Computed values

La5 Ni1 Zn2 in #55 / DFT-r2SCAN / cell volume per atom: 28.9 A^3/atom
Ge1 S4 Sr3 in #31 / r2SCAN+rVV10 / cell volume per atom: 26.3 A^3/atom
RbKCd2Br6 in C2/c / r2SCAN+rVV10 / cell volume per atom: 33.1 A^3/atom
Ag2 Br4 Fe1 in #121 / r2SCAN+U+rVV10 / cell volume per atom: 29.4 A^3/atom
Mn1 Pd6 V1 in #123 / DFT-r2SCAN / cell volume per atom: 14.7 A^3/atom
Mn1 Ti2 Zr1 in #123 / DFT-r2SCAN / cell volume per atom: 16.6 A^3/atom
LiInMo2O8 in C2/c / DFT-r2SCAN / cell volume per atom: 11.4 A^3/atom [measured: volume = 11.33 Å³/atom (diffraction)]
Ca1 Fe1 H6 Na1 in #216 / DFT-r2SCAN / cell volume per atom: 9.7 A^3/atom
Ge1 Ni2 Sc2 in #15 / DFT-r2SCAN / cell volume per atom: 15.6 A^3/atom
As1 Ca1 Mg1 Sb1 Sr1 in #36 / r2SCAN+rVV10 / cell volume per atom: 29.4 A^3/atom
Cl8 H2 Pu1 Sr1 in #12 / r2SCAN+rVV10 / cell volume per atom: 27.0 A^3/atom
C₁₄H₁₄CdN₂O₅ in #2 / r2SCAN+rVV10 / cell volume per atom: 9.4 A^3/atom
Co1 Hf2 Sc1 in #62 / DFT-r2SCAN / cell volume per atom: 19.6 A^3/atom
CaMg7Zn5 in Imm2 / DFT-r2SCAN / cell volume per atom: 19.4 A^3/atom
As1 P1 Sn1 Sr2 in #11 / r2SCAN+rVV10 / cell volume per atom: 30.4 A^3/atom
Cu1 In1 Ru1 Sc1 in #47 / DFT-r2SCAN / cell volume per atom: 16.3 A^3/atom
Sr2YBiCu2O7 in Ima2 / DFT-r2SCAN / cell volume per atom: 13.8 A^3/atom
Sc4Au5Al in P4/mmm / DFT-r2SCAN / cell volume per atom: 18.7 A^3/atom
B2 N1 Ni2 Sr1 in #139 / DFT-r2SCAN / cell volume per atom: 11.2 A^3/atom
Au1 Cu5 in #65 / DFT-r2SCAN / cell volume per atom: 12.5 A^3/atom
Al1 Co1 Ta1 in #189 / DFT-r2SCAN / cell volume per atom: 14.2 A^3/atom
Mn2 Ni5 Pt1 in #55 / DFT-r2SCAN / cell volume per atom: 11.9 A^3/atom
Fe1 Ga2 Mn1 Pd4 in #123 / DFT-r2SCAN / cell volume per atom: 14.4 A^3/atom
As1 C1 Nb1 Ta1 in #186 / DFT-r2SCAN / cell volume per atom: 14.3 A^3/atom